| formula | space group | system | method | remark | result | measured |
|---|---|---|---|---|---|---|
| FeTa3 | Fm-3m | - | GGA-PBE | - | D(E) averaged from about 0.4 eV below to about 0.4 eV above EF 0.868 states/eV per atom; spin polarization near the Fermi level 0.09 %; largest local magnetic moment (spin contribution) 0.473 μ_B; orientationally averaged unscreened plasma frequency 4.711 eV; direction-averaged resistivity scaling figure of merit (ρ0λ) 10.96 10⁻¹⁶ Ω m²; ΔE_mix vs. Im-3m Ta and Im-3m Fe 18.67 meV atom⁻¹ | - |
| monostrontium ruthenate | I4/mcm | - | GGA-PBEsol | - | D(E) averaged from about 0.4 eV below to about 0.4 eV above EF 0.576 states/eV per atom; spin polarization near the Fermi level -16.90 %; largest local magnetic moment (spin contribution) 0.840 μ_B | SrRuO3 (Pnma): ordered moment 1.4 μB (for Ru, neutron powder diffraction) |
| Ti2SiGe | Pmmm | Ga substituting for Si, 1 in 8 | DFT-LDA | - | D(E) averaged from about 0.4 eV below to about 0.4 eV above EF 0.629 states/eV per atom | - |
| Ga7AsSb6 | R3m | Se substituting for Sb (site 2 of 6), Se doping level: 5.56% | GGA-PBE | - | D(E) averaged from about 0.4 eV below to about 0.4 eV above EF 0.092 states/eV per atom | - |
| Cr2W2PN3 | P3m1 | - | r2SCAN meta-GGA | - | D(E) averaged from about 0.4 eV below to about 0.4 eV above EF 0.631 states/eV per atom | - |
| marcasite FeTe2 | Pnnm | neutral Fe vacancy, 24-atom cell | GGA-PBEsol | - | D(E) averaged from about 0.4 eV below to about 0.4 eV above EF 0.537 states/eV per atom | - |
| Au2Ag3Eu | Cmmm | - | GGA-PBEsol | doubtful | D(E) averaged from about 0.4 eV below to about 0.4 eV above EF 1.025 states/eV per atom; spin polarization near the Fermi level 59.85 % | - |
| molybdenum | Im-3m | - | GGA-PBEsol | - | D(E) averaged from about 0.4 eV below to about 0.4 eV above EF 0.640 states/eV per atom; orientationally averaged unscreened plasma frequency 8.835 eV; direction-averaged resistivity scaling figure of merit (ρ0λ) 5.865 10⁻¹⁶ Ω m² | plasma energy 7.46 eV (by Drude fit to optical constants); Mo (Im-3m): product of resistivity and mean free path 7.7 10⁻¹⁶ Ω m² (film, 295 K, by Fuchs' model, Fuchs-Sondheimer fit of resistivity against thickness) |
| MoWNb2S8 | Pmm2 | - | DFT-LDA | - | D(E) averaged from about 0.4 eV below to about 0.4 eV above EF 0.516 states/eV per atom | - |
| alpha-HgNa | - | Cd substituting for Na (14-fold site), Cd doping level: 12.5% | DFT-LDA | - | D(E) averaged from about 0.4 eV below to about 0.4 eV above EF 0.300 states/eV per atom | - |
| HgCaAs | P-62m | - | GGA-PBE | - | D(E) averaged from about 0.4 eV below to about 0.4 eV above EF 0.379 states/eV per atom | - |
| β1-AlCu3 | - | neutral missing Al atom, supercell of 32 atoms | GGA-PBEsol | - | D(E) averaged from about 0.4 eV below to about 0.4 eV above EF 0.279 states/eV per atom | - |
| Ni2FeO4 | Fd-3m | - | GGA-PBEsol | doubtful | D(E) averaged from about 0.4 eV below to about 0.4 eV above EF 0.816 states/eV per atom | - |
| RuLuB4 | Pbam | - | GGA-PBE | - | D(E) averaged from about 0.4 eV below to about 0.4 eV above EF 0.210 states/eV per atom | - |
| WVN2 | Pmm2 | Sn substituting for W, Sn doping level: 25% | SCAN | doubtful: the average over energy may be far from the value at the Fermi level itself, and can even change the other way | D(E) averaged from about 0.4 eV below to about 0.4 eV above EF 0.371 states/eV per atom | - |
| O'3-NaNiO2 | C2/m | - | GGA-PBEsol | doubtful | D(E) averaged from about 0.4 eV below to about 0.4 eV above EF 0.301 states/eV per atom | - |
| YAuH2O4 | Pm | - | AM05 | - | D(E) averaged from about 0.4 eV below to about 0.4 eV above EF 0.324 states/eV per atom | - |
| Nb4BCP2 | P-3m1 | - | GGA-PBEsol | - | D(E) averaged from about 0.4 eV below to about 0.4 eV above EF 0.267 states/eV per atom | - |
| LaPt5 | P6/mmm | Ba substituting for La, 1 in 6 | r2SCAN meta-GGA | - | D(E) averaged from about 0.4 eV below to about 0.4 eV above EF 0.592 states/eV per atom | - |
| AuCu2AsSe4 | P-42m | - | GGA-PBE | - | D(E) averaged from about 0.4 eV below to about 0.4 eV above EF 0.549 states/eV per atom | - |
| SnGe7 | R3m | Ga substituting for Sn, 1 in 4 | GGA-PBEsol | - | D(E) averaged from about 0.4 eV below to about 0.4 eV above EF 0.096 states/eV per atom | - |
| KIr4O8 | I4/m | - | GGA-PBE | doubtful | D(E) averaged from about 0.4 eV below to about 0.4 eV above EF 0.538 states/eV per atom | - |
| Si7C | P-4m2 | O substituting for C, on 1 of 4 sublattice sites | GGA-PBE | - | D(E) averaged from about 0.4 eV below to about 0.4 eV above EF 0.050 states/eV per atom | - |
| SrCaCu2Sb2 | P-3m1 | Pt substituting for Cu, 1 in 8 | GGA-PBEsol | - | D(E) averaged from about 0.4 eV below to about 0.4 eV above EF 0.131 states/eV per atom | - |